Calculated properties

Within r2SCAN, Ru2PtAg in P3m1 is found to have a volume per atom of 14.9 Å³/atom.
Within r2SCAN, Al2LuO6Y in I-42m, No. 121 is found to have a lowest q = 0 optical phonon frequency ν_opt (minus sign if imaginary) of -190.1 cm-1.
GePt3Si3Ti in Pm, No. 6 was studied in PBE, where its unit-cell edge length a equals 5.590 Å, its cell length b equals 3.630 Å, its unit-cell parameter c equals 6.295 Å, its density equals 10.27 g/cm3, its avg. NN distance rNN equals 2.466 Å and its conventional unit-cell parameter β equals 90.19 °.
Within PBEsol, SeTeZn2 in R3m, No. 160 ([0001] axis strained uniaxially by -2%) (remark: without LO-TO splitting) is found to have a maximum zone-center phonon frequency (no LO-TO splitting) of 220 cm-1.
Within GFN1-xTB (tight binding), AlB3N4 in Imm2, No. 44 (at 1.5 GPa) is found to have an effective mass of electrons of 0.92 mₑ.
Within SevenNet-l3i5+D3(BJ) (machine-learned potential), In2Ga3N5 in R3m is found to have an enthalpy of formation of -0.30 eV/atom.
Within PBEsol, O6SnSr2Zr in P4/mmm, No. 123 (at 9 GPa) is found to have a calculated smallest direct gap of 3.184 eV.
Within PBEsol, Hf3N6Nb2W in Cmmm, No. 65 is found to have a volume per atom of 10.8 Å³/atom.
Within PBE, CoNiSi4 in R-3m, No. 166 is found to have a volume per atom of 13.0 Å³/atom.
Within PBE, CN3NbTa3 in Cm, No. 8 (at 6 GPa) is found to have an electronic DOS in a window of about ±0.2 eV centered on the Fermi energy of 0.318 states/eV per atom.
Within CHGNet 0.3.0+D3(BJ) (machine-learned potential), Cu2InO4Sc in P-31m, No. 162 (+3% strain along the [0001] axis, no transverse cell relaxation) is found to have a ΔE vs. the undeformed cell of 10.37 meV per atom and an applied uniaxial stress (σ > 0 for tension) of 8.201 GPa.
Within rev-vdW-DF2, moschelite (mercurous iodide) is found to have a volume per atom of 36.0 Å³/atom. Experiment gives it a volume of 35.39 Å³/atom (diffraction).
A sheet of HgSnBr6 was studied in HSE06, where its VBM depth below vacuum equals 7.91 eV.
C3Nb2Ta in Immm, No. 71 was studied in LAK, where its electronic DOS in a window of about ±0.2 eV centered on the Fermi energy equals 0.313 states/eV per atom.
CIn2KP in P4mm, No. 99 (-2.25% (110) biaxial strain) was studied in r2SCAN, where its strain along the (110) plane normal equals 0.780 %.
Within revTPSS, cadmium manganite in Fddd, No. 70 (remark: doubtful) is found to have a hole conductivity effective mass (directional harmonic mean) of 1.797 mₑ.